Simulation summary

With PBEsol, we obtain for barium chromate(V) [R-3m] (+2.25% biaxial strain in the (10-10) plane) a V/N of 15.6 Å³ per atom. In the lab, unstrained Ba3Cr2O8 (R-3m) shows a volume of 15.68 Å³/atom (296 K, diffraction).

Calculations on beta-niobium subcarbide (-3% uniaxial strain along [11-20]) with PET-OMAD-S (machine-learned potential) yield a V/N of 13.6 Å³ per atom.

With PET-MAD-S 1.6 (machine-learned potential), we obtain for Cr4CP3 [C2] (at 4 GPa) a V/N of 10.6 Å³ per atom.

With PBEsol, we obtain for Mg2Zn3SSe4 [R3m] (+3% biaxial strain in the (10-10) plane) a V/N of 23.9 Å³ per atom.

Calculations on C8H7BrO2Ru [P-1] (at 2 GPa) with rVV10 yield a V/N of 10.5 Å³ per atom. When C8H7BrO2Ru (P-1) at ambient pressure is measured, the volume is 12.71 Å³/atom (298 K, diffraction).

Calculations on C2H12F6N6Ti [C2/m] (-1.2% biaxial strain in the (001) plane) with HSE06+D3 yield a V/N of 9.5 Å³ per atom.

Calculations on SrPb2SnTe3S [Pm] with r2SCAN yield a V/N of 33.7 Å³ per atom.

With HSE06+D3, we obtain for Hf2ZrSn2Se10 [P-3m1] (+1% biaxial strain in the (0001) plane) a V/N of 26.5 Å³ per atom.

Calculations on In2GeS4 [I-4m2] (at 2 GPa) with PET-OMat-S (machine-learned potential) yield a V/N of 21.5 Å³ per atom.

With r2SCAN+D3(BJ), we obtain for C4H12Al2B12Cl12 [P21/c] (at 2 GPa) a V/N of 13.3 Å³ per atom. As measured, C4H12Al2B12Cl12 (P21/c) at ambient pressure has a volume of 15.47 Å³/atom (100 K, diffraction).

With HSE06, we obtain for MnCu14Sn [P4/mmm] a V/N of 12.9 Å³ per atom.

Calculations on FeNi7 [P-6m2] with r2SCAN yield a V/N of 10.7 Å³ per atom.